First-principles data

cubic Laves phase Pt2Ho; revPBE; V/N: 19.1 Å3/atom [experiment: volume 18.19 Å³/atom (diffraction)]
Ru2Si3 (Pbcn); rev-vdW-DF2; V/N: 13.9 Å3/atom [experiment: volume 13.45 Å³/atom (diffraction)]
AlB2-type HfB2; MS2; V/N: 9.8 Å3/atom [experiment: volume 9.90 Å³/atom (diffraction)]
C15 Ir2Y (Fd-3m); RPBE; V/N: 18.4 Å3/atom [experiment: volume 17.58 Å³/atom (diffraction)]
P2Se5 (P21/c); B3LYP (remark: it relaxed far from the starting structure); V/N: 81.2 Å3/atom [experiment: volume 26.97 Å³/atom (295 K, diffraction)]
rutile NiF2 (P4_2/mnm); PBE; V/N: 11.5 Å3/atom [experiment: volume 11.12 Å³/atom (diffraction)]
UO2 (Fm-3m); MS2; V/N: 13.3 Å3/atom [experiment: volume 13.63 Å³/atom (diffraction)]
ZrCl3 (P6_3/mcm); PET-OMATPES (a learned potential that was trained on r2SCAN), at its own relaxed structure and not DFT's; V/N: 28.3 Å3/atom [experiment: ZrCl3 (C2/m): volume 40.84 Å³/atom (diffraction)]
rocksalt RbCl; PBEsol, at 300 K with vibrations, on the crystal relaxed again in that; V/N: 36.3 Å3/atom [experiment: volume 35.63 Å³/atom (diffraction)]
alpha-Fe2O3; BLYP; V/N: 10.4 Å3/atom [experiment: volume 10.09 Å³/atom (diffraction)]
orpiment (As2S3) (P21/c); PBE+D3; V/N: 22.0 Å3/atom [experiment: volume 23.14 Å³/atom (diffraction)]
B20 PtAl (P213); PBE; V/N: 14.8 Å3/atom
rocksalt CoO (Fm-3m); revPBE; V/N: 9.5 Å3/atom [experiment: volume 9.71 Å³/atom (diffraction)]
SnNb2C MAX phase (P6_3/mmc); r2SCAN+D4; V/N: 15.8 Å3/atom
monoclinic Bi2O3; optB88-vdW; V/N: 16.8 Å3/atom [experiment: volume 16.51 Å³/atom (diffraction)]
fluorite-type HgF2; PBE; V/N: 15.0 Å3/atom [experiment: volume 14.17 Å³/atom (diffraction)]
Pt3Ta (P2_1/m); revPBE+D3; V/N: 15.2 Å3/atom [experiment: volume 15.35 Å³/atom (diffraction)]
cubic Laves phase Co2Sc; B3LYP; V/N: 15.1 Å3/atom [experiment: volume 13.63 Å³/atom (diffraction)]
demicheleite-(Br) (BiSBr) (Pnma); PBE (remark: it relaxed far from the starting structure); V/N: 32.1 Å3/atom [experiment: volume 26.00 Å³/atom (diffraction)]
InF3 (R-3c); r2SCAN+rVV10; V/N: 14.0 Å3/atom [experiment: volume 15.19 Å³/atom (diffraction)]
C15 Al2Sc (Fd-3m); RPBE; V/N: 18.6 Å3/atom
spinel CdCr2O4 (Fd-3m); MS2; V/N: 11.4 Å3/atom [experiment: volume 11.34 Å³/atom (diffraction)]
titanite-type CaSi2O5 (C2/c); revPBE+D3; V/N: 10.1 Å3/atom [experiment: volume 10.00 Å³/atom (diffraction)]
MgBr2 (P-3m1); vdW-DF-cx; V/N: 26.9 Å3/atom
MnSiO3 clinopyroxene; vdW-DF-cx; V/N: 11.5 Å3/atom [experiment: volume 11.39 Å³/atom (diffraction)]
Ba4Ga4SnSe12 (P-421c); rev-vdW-DF2; V/N: 29.1 Å3/atom [experiment: volume 28.69 Å³/atom (153 K, diffraction)]
MoSi2-type Al2Os; PBEsol; V/N: 13.8 Å3/atom
Cr5Si3 (I4/mcm); MS2; V/N: 12.0 Å3/atom [experiment: volume 12.18 Å³/atom (diffraction)]
OsO4 (C2/c); LDA; V/N: 14.0 Å3/atom [experiment: OsO4 (C2): volume 16.43 Å³/atom (diffraction)]
W5B21 (P6_3/m); revPBE; V/N: 8.7 Å3/atom
Li2Mo2O11Se2 (Pmn2_1); optB86b-vdW; V/N: 13.1 Å3/atom
rocksalt PbSe; RPBE; V/N: 31.2 Å3/atom [experiment: volume 28.71 Å³/atom (diffraction)]